Computed values

formula; space group; system; measured; theory; remark; result
La2PdIrMg4; Amm2; -; -; optB88-vdW; -; average DOS within approximately ±0.2 eV of the Fermi level 0.594 states/eV per atom
ordered In0.25Al0.75N; Pmm2, no. 25; -; -; SevenNet-l3i5 (machine-learned potential); -; atomic volume 11.8 A^3/atom
Ta2WSiC4; P3m1, no. 156; +1.6% equibiaxial strain in (0001); -; HSEsol; -; calculated band gap 0.00 eV
Hf3TiC2Ge2; P3m1, no. 156; -; -; r2SCAN+SOC; -; ΔHf -0.90 eV/atom
Ti2Ru3In; P4/mmm, no. 123; -; -; r2SCAN meta-GGA; -; "density 9.428 g/cm3; average nearest-neighbor distance 2.654 Å; a 3.097 Å; lattice parameter c 9.435 Å; mean Ti-site bond distance (CN = 8) 2.646 Å"
Ta4Mo3; P6/mmm, no. 191; -; -; DFT (PBEsol); -; atomic volume 17.1 A^3/atom
Na2Ta2SeS3; P3m1, no. 156; -; -; r2SCAN meta-GGA; -; "density 6.626 g/cm3; average nearest-neighbor distance 2.590 Å; a 3.426 Å; lattice parameter c 14.38 Å; mean Na-site bond distance (CN = 6) 2.826 Å"
InBi; P4/nmm, no. 129; -; -; PBEsol+D3(BJ); doubtful: it relaxed to a cell whose proportions differ from the given one's by over 8%; ΔHf -0.02 eV/atom
Mg2AgZn2Hg; C2/m, no. 12; +1.5% equibiaxial strain in (001); -; BEEF-vdW; -; atomic volume 19.9 A^3/atom
L12 PtAu3; -; -; -; LAK; -; calculated band gap 0.00 eV
wurtzite BeO; -; +1% equibiaxial strain in (10-10); unstrained BeO (P63mc): volume 6.90 Å³/atom (diffraction); r2SCAN+D3(BJ); -; atomic volume 6.9 A^3/atom
Na2TlInBr4; P2/m; -; -; DFT (PBEsol); -; B0 21 GPa
ordered GaP0.5Sb0.5; Cm, no. 8; -; -; PET-OMAD-S (machine-learned potential); -; lowest zone-center optical phonon frequency (negative if imaginary) 45.94 cm⁻¹
HgMg3Te2Se2; Amm2; -; -; r2SCAN meta-GGA; -; average electron effective mass 0.14 mₑ
CdSnBiSb; I212121; -; -; PET-OMAD-S (machine-learned potential); -; B0 38 GPa
Nb3Rh; Pm-3n, no. 223; -; -; PET-OMat-S (machine-learned potential); without LO-TO splitting; ω_max(Γ) 293 cm⁻¹